Simulation summary

Task: estimate the DFT (r2SCAN) result for Al2GaHf(111) surface (No. 123).
Answer: work function 4.35 eV

Q: What does r2SCAN+rVV10 give for CdPbCaF6 (No. 164)?
A: The bulk modulus is 91 GPa.

Task: estimate the DFT (PBEsol) result for CsRh4Ge2As (P4/nmm).
Answer: shear modulus 35 GPa and Young's modulus 86 GPa

Q: What does DFT (r2SCAN) give for Zr5Sc8YKCsN16(001) surface (No. 10)?
A: The work function is 2.17 eV.

As measured, CdCl2 (R-3m) has a band gap of 6.4 eV (single crystal, near-normal-incidence reflectance).
Q: What does an optimally tuned hybrid with spin-orbit coupling give for cadmium(II) chloride (No. 166)?
A: The calculated band gap is 6.50 eV.

Q: What does DFT (r2SCAN) give for the (110) surface of LiMgN (F-43m)?
A: The adsorption energy of whole H2 in r2SCAN is -0.09 eV.

Q: What does DFT (r2SCAN) give for Ti2Mn2Sr3BaO12 (No. 47)?
A: The lead of parallel spins over the best other order is -54 meV per magnetic atom.

Q: What does DFT (r2SCAN) give for Al2Fe6TiZr2Hf (No. 156)?
A: The formation energy is -0.31 eV per atom.

Task: estimate the a learned potential (on structures that it relaxed and DFT didn't) result for BeIr2O4 (Pnma) (ion: Cu, by: interstitial, directions: 1).
Answer: migration barrier for interstitial Cu along the easiest path, by a learned potential 1.48 eV

Q: What does r2SCAN+rVV10 give for Mo7MnBa7NaO32 (No. 81)?
A: The shear modulus is 24 GPa and the Young's modulus is 64 GPa.

Task: estimate the r2SCAN+rVV10 result for TcZn2CdMg12Te16 (No. 121).
Answer: bulk modulus 40 GPa

Q: What does DFT (r2SCAN) give for UB6O12 (No. 148)?
A: The density is 3.02 g/cm³, the energy above competing phases is 76 meV/atom and the cohesive energy is 6.66 eV/atom.

Q: What does DFT (r2SCAN) give for Rh2SmGe2(103) surface (No. 139)?
A: The surface energy is 1.33 J/m².

Q: What does DFT (r2SCAN) give for W2ScCuO8 (No. 15)?
A: The shear modulus is 53 GPa and the Young's modulus is 142 GPa.

Task: estimate the DFT (r2SCAN) result for aluminium tantalate(001) surface (No. 12) (remark: about 0.4 eV more on a face of like energy).
Answer: semilocal electron affinity 2.90 eV and semilocal ionisation energy 7.55 eV

Q: What does DFT (r2SCAN) give for W3B (No. 63)?
A: The formation energy is -0.12 eV per atom.

Task: estimate the r2SCANh result for Cu16TlB15S32 (No. 81).
Answer: calculated band gap with spin-orbit coupling 2.45 eV, density 4.31 g/cm³ and energy above competing phases 27 meV/atom

Task: estimate the r2SCAN+rVV10 result for TlAsO4 (I41/amd).
Answer: density 7.31 g/cm³ and cohesive energy 3.90 eV/atom

Task: estimate the DFT (r2SCAN) result for Nb3BiNa11KO16 (No. 8).
Answer: shear modulus 41 GPa and Young's modulus 101 GPa

Task: estimate the DFT (r2SCAN) result for MoSeS (P3m1).
Answer: electronic permittivity by r2SCAN 12.50

Task: estimate the hybrid DFT (HSE06) result for RbBe2Al7V2O18 (R-3m).
Answer: calculated band gap 4.81 eV

Task: estimate the DFT (r2SCAN) result for In5Ga3N8 (P-4).
Answer: bulk modulus 159 GPa

Task: estimate the DFT (r2SCAN) result for Pb4Pt3Ir(001) surface (No. 11).
Answer: surface energy 0.73 J/m²

Q: What does r2SCAN+U+rVV10 give for AlNi4Mg12Ca2LiO20 (No. 12)?
A: The magnetic moment is 0.00 μB per atom.